crystal & space group & case & method & remark & result & experimental value \\
\hline
Pd$_2$Si & P6$_3$/mmc & at 20 GPa & r2SCAN & - & volume strain ε$_V$ -8.441 % & - \\
Al$_5$Mo & R$\bar{3}$c & - & r2SCAN & - & electronic density of states near the Fermi level (within about 0.4 eV) 0.253 states/eV per atom; E − E(P321) 2.48 meV/atom & - \\
Ba2Ag2Zn4GaPb & C2 & - & r2SCAN & - & electronic density of states near the Fermi level (within about 0.2 eV) 0.437 states/eV per atom & - \\
Ir$_3$Mn & I4/mmm & spins up-up-down & r2SCAN & doubtful & energy relative to the solution from a ferromagnetic initial guess -93.77 meV per Mn atom & - \\
ordered Zn$_{0.875}$Hg$_{0.125}$Se$_{0.875}$Te$_{0.125}$ & P3m1 & +2% uniaxial strain along [0001] & Stillinger-Weber (force field) & - & volume per atom 24.4 A^3/atom & - \\
Sr2Cu3O5 & Cmmm & +0.8% uniaxial strain along [100] & SevenNet-0 (machine-learned potential) & - & volume per atom 13.6 A^3/atom & - \\
Sc3FeO6 & Cmc21 & spins alternating (001) planes & r2SCAN & - & volume per atom 11.1 A^3/atom & - \\
ordered Cd$_{0.2}$Hg$_{0.4}$Zn$_{0.4}$Se & R3m & R3m order with 12% unlike pairs & GAM & doubtful: it includes the strain energy of another functional's geometry & energy per atom referenced to the R3m-ordered phase with 0% unlike pairs -0.091 meV/atom & - \\
AlB$_4$Sb$_5$ & Imm2 & - & BEEF-vdW & - & calculated VBM–CBM gap 0.23 eV & - \\
C$_2$H$_{14}$F$_4$O$_5$TeZr & P$\bar{1}$ & - & SevenNet-0+D3(BJ) (machine-learned potential) & - & lowest zone-center optical phonon frequency (negative if imaginary) 41.73 1/cm & - \\
BiSnCu$_2$Au$_2$ & Cmcm & - & r2SCAN & - & volume per atom 19.2 A^3/atom & - \\
ordered Ga$_{0.5}$Al$_{0.5}$N & Cm & -1.6% biaxial strain in the (001) plane & r2SCAN & - & harmonic average of the effective mass of holes over crystal directions 0.637 m₀; E$_{strained}$ − E$_{unstrained}$ 7.482 meV/atom; average in-plane stress (σ$_{xx}$ + σ$_{yy}$)/2 (tensile > 0) -6.729 GPa & - \\
SnZrS$_4$ & Imm2 & - & r²SCAN+rVV10 & - & CBM effective mass 0.86 m₀ & - \\
TaPd2 & Immm & - & optB88-vdW & - & incompressibility 211 GPa & - \\
Zn$_2$P$_2$O$_7$ & P2$_1$/c & - & PBEsol & - & static ε$_r$ 9.5 & Zn2P2O7 (α, C2/c): static permittivity = 7.5 (ceramic, at microwave frequencies, sintered at 875 C for 2 h) \\
ordered Cs$_{0.5}$K$_{2.5}$As & P3m1 & - & PET-OMAD-S (machine-learned potential) & - & incompressibility 13 GPa & - \\
KClF$_6$ & R$\bar{3}$m & +0.8% biaxial strain in the (11-20) plane & PET-MAD-S 1.6 (machine-learned potential) & - & volume per atom 14.9 A^3/atom & - \\
Rh$_2$Ru$_3$Sc$_6$ & Immm & - & r²SCAN+SOC & - & electronic density of states near the Fermi level (within about 0.4 eV) 0.547 states/eV per atom & - \\
BiNaSTe & R3m & - & SevenNet-0 (machine-learned potential) & - & E$_{form}$ -0.64 eV/atom & - \\
AgCuS & Cmcm & -3% biaxial strain in the (001) plane & r2SCAN & doubtful & lattice strain perpendicular to the (001) planes 2.702 % & - \\
ordered MoVS$_{1.5}$Te$_{2.5}$ & P3m1 & - & HSE06 & - & magnetization M 0.18 Bohr magnetons per atom & - \\
C9H8BrNS & P-1 & - & HSE06+D3 & doubtful: the cell's symmetry or starting geometry may have kept it from a lower structure & a-axis length 7.497 Å; b-axis lattice constant 7.947 Å; unit cell dimension c 9.593 Å; mass per unit volume 1.710 g/cc & - \\
LuFeSi & P-62m & - & r²SCAN+SOC & - & calculated VBM–CBM gap 0.00 eV & - \\
Sr2SiS4 & P21/m & - & PBEsol & - & calculated VBM–CBM gap 2.76 eV & optical gap = 4.35 eV (roughly, the onset of absorption, at an unstated temperature, by diffuse reflectance, on a powder) \\